When Ti6InBi [Pm-3] is calculated with PET-OMAD-S (machine-learned potential), the bulk elastic modulus is 107 GPa.

When In$_3$Al$_2$P$_4$Sb [R3m] is calculated with r2SCAN+D3(BJ)-ATM, the mean atomic volume is 25 Å^3/atom.

We ran GGA-PBEsol on Cs2Na2ZrS3Se [P1] and found that its calculated smallest direct gap is 3.110 eV.

When Li$_7$TaO$_6$ [R3] (under uniaxial strain of +2.4% in the [0001] direction) is calculated with GGA-PBEsol, the wavenumber of the lowest-lying optical phonon at the Brillouin zone centre (negative if imaginary) is 183.0 1/cm, the ε$_∞$ (isotropic average) is 3.482, the n$_∞$ (orientational average) is 1.866 and the extraordinary minus ordinary refractive index is 0.065.

We ran HSE06+D3(BJ) on HfTiNb2Se8 [C2/m] and found that its electronic DOS in a window of about ±0.4 eV centered on the Fermi energy is 0.348 states/eV per atom, its frequency of the highest optical mode at Γ in the computed cell is 320.8 1/cm and its HfNbSe$_4$–TiNbSe$_4$ mixing energy (P2/m endmembers as reference) is 5.727 meV per atom.

When Zn3BiI3 [Pm] is calculated with HSE12s, the calculated smallest direct gap is 1.050 eV.

We ran PBEsol+DMFT on MnAlSn [Pnma] (under biaxial strain of +1.6% in the (001) plane, other dimensions fixed) and found that its max. long-lived d moment (PM state) is 0.899 Bohr magnetons and its maximum equal-time d-shell moment is 2.121 Bohr magnetons.

We ran GGA-PBEsol on calcium fluoride [Pnma] and found that its calculated bandgap energy is 7.7 eV. Experimentally, CaF2 (Fm-3m) has a band gap of 12.1 eV.

When SICl [P1] (in the SeICl lattice) is calculated with GW (G0W0@HSE06), the calculated smallest direct gap is 3.512 eV.

When CuAgB$_2$S$_4$ [I$\bar{4}$] (+2.4% biaxial strain parallel to (100)) is calculated with r2SCANh, the calculated bandgap energy is 2.9 eV.

When CsLiZrBr$_4$Cl$_2$ [C2] is calculated with AM05, the E$_{form}$ is -1.7 eV atom⁻¹.

When SnGeSSe$_3$ [Pm] is calculated with PET-OMAD-S+D3(BJ) (machine-learned potential), the Hill-averaged shear modulus G$_H$ is 23.79 GPa, the Young's modulus (Voigt–Reuss–Hill average) is 61.15 GPa, the frequency of the highest optical mode at Γ in the computed cell is 311.1 1/cm and the Voigt-Reuss-Hill Poisson ratio ν$_{VRH}$ is 0.285.

When SrLaPd$_2$Sb$_2$ [P$\bar{3}$m1] is calculated with HSE06 hybrid DFT, the electronic DOS in a window of about ±0.2 eV centered on the Fermi energy is 0.248 states/eV per atom, the Hill-averaged shear modulus G$_H$ is 28.46 GPa, the Young's modulus (Voigt–Reuss–Hill average) is 75.06 GPa, the C11 is 134.3 GPa, the C12 is 88.54 GPa and the C13 is 32.78 GPa.

We ran r2SCAN meta-GGA on Mg$_4$NbBiN$_6$ [Cm] and found that its calculated bandgap energy is 1.7 eV.

When ScPdAuZn [F$\bar{4}$3m] is calculated with HSE06 hybrid DFT, the C44 is 48.01 GPa and the Voigt-Reuss-Hill Poisson ratio ν$_{VRH}$ is 0.387.

When tungsten tetraboride [P6$_3$/mmc] is calculated with r2SCAN meta-GGA, the bulk elastic modulus is 306 GPa. As measured, WB4 (hexagonal hP10, P63/mmc) has a bulk modulus of 262.5 GPa (single crystal, 295 K, single-crystal X-ray diffraction under pressure to 54 GPa).